| Crystal | Symmetry | Case | Functional | Remark | Result | experiment |
|---|---|---|---|---|---|---|
| HfZrO₄ (hafnium zirconium oxide) | P4̄m2 | 1 + 1 superlattice | PET-OMAD-S (machine-learned potential) | - | volume per atom 11 Å3/atom | - |
| intermetallic MnFe₂Ni | R3̄m | - | r2SCAN | - | volume per atom 12 Å3/atom | - |
| RbAg₃Te₂ (rubidium silver telluride) | P3̄m1 | +1.6% biaxial strain in the (0001) plane | r2SCAN | - | volume per atom 37 Å3/atom | unstrained RbAg3Te2 (C2/m): volume = 28.47 Å³/atom (diffraction) |
| chalcopyrite AgInS2 | I-42d | -3% biaxial strain in the (001) plane | HSE06 | - | calculated lowest direct bandgap 1.534 eV | unstrained AgInS2 (chalcopyrite, I-42d): band gap = 1.87 eV (direct) |
| Ag₂GeTe₄Zn | I4̄ | - | HSE06 | - | conduction-band effective mass 0.09 m_e | - |
| intermetallic Ti₈Fe₂ZnCd | I4/mmm | +1.5% uniaxial strain along [001] | r2SCAN | - | lowest optical phonon frequency at Γ (imaginary shown as negative) 105.0 cm-1 | - |
| intermetallic WPt₂ | I4/mmm | - | PBEsol | doubtful: the average over energy may be far from the value at the Fermi level itself, and can even change the other way | electronic DOS in a window of about ±0.2 eV centered on the Fermi energy 0.544 states/eV per atom | - |
| CdHg₃S₂Se₂ | Cmm2 | - | PBEsol | - | volume per atom 27 Å3/atom | - |